Computed values

Sb2Al2N3P (P3m1, no. 156)
functional: r2SCAN+SOC
formation energy: -0.4 eV per atom

VMo3 (Immm)
functional: LAK
density of states within about 0.2 eV of the Fermi level: 0.473 states/eV per atom
mean Fermi velocity: 6.673 10⁵ m/s

Hg5Se4Te (R3m), +2.4% uniaxial strain along [0001], other dimensions held
functional: DFT (r2SCAN)
energy relative to the unstrained cell: 4.127 meV/atom
uniaxial stress, positive in tension: 1.778 GPa

MoRh6Si (P4/mmm, no. 123)
functional: hybrid DFT (HSE06)
volume: 13 Å³ per atom

Au2Ga (P63/mmc, no. 194)
functional: DFT (LDA)
formation energy: -0.1 eV per atom

CuTeF6 (Fm-3m, no. 225)
functional: hybrid DFT (HSE06)
calculated band gap: 0.0 eV

Pt3Rh (Pm-3m, no. 221)
functional: BEEF-vdW
formation energy: 0.0 eV per atom

alpha-tantalum hemicarbide, (11-20)-plane biaxial strain: +1.6%
functional: SCAN+rVV10
volume: 14 Å³ per atom
measured: unstrained Ta2C (P-3m1): volume 13.77 Å³/atom (293 K, diffraction)

Sr2InTaO6 (Fm-3m), on the lattice of Sr2FeTaO6
functional: PET-OMat-S (machine-learned potential)
lowest optical phonon at the zone centre (negative if imaginary): -211.1 cm⁻¹

BaSrInRh3O8 (R3m, no. 160)
functional: DFT (PBEsol)
remark: doubtful
mean electronic relative permittivity: 6.259
long-wavelength refractive index (mean over directions): 2.502

BeZn3Te4 (P-43m), +0.75% biaxial strain in the (111) plane
functional: PBEsol+D3(BJ)
calculated band gap: 1.7 eV

HfRhCuSn (F-43m, no. 216)
functional: hybrid DFT (HSE06)
lowest optical phonon at the zone centre (negative if imaginary): 107.6 cm⁻¹